crystal; symmetry; case; lab value; theory; V/N [Å^3/atom]
Y6Ga3O2; I4/mmm; -; -; DFT (r2SCAN); 22
orthorhombic Cs2AuBi; Cmcm, No. 63; +3% biaxial strain parallel to (001); -; DFT (PBEsol); 44
tetragonal YCo2As2; I4/mmm, No. 139; -; -; DFT (PBEsol); 15
CdTe; Pm-3m; -; CdTe (F-43m): volume = 34.01 Å³/atom (diffraction); OFR2; 26
chalcopyrite ZnSiAs2; -; -2.4% biaxial strain parallel to (110); -; PET-OMat-S+D3(BJ) (machine-learned potential); 21
monoclinic Tl2Cu2ZrSe4; C2/m, No. 12; -; -; DFT (PBEsol); 22
trigonal La2GeBr2; P-3m1, No. 164; -; -; rev-vdW-DF2; 33
tetragonal GeSiC; I41md, No. 109; -; -; DFT (LDA); 14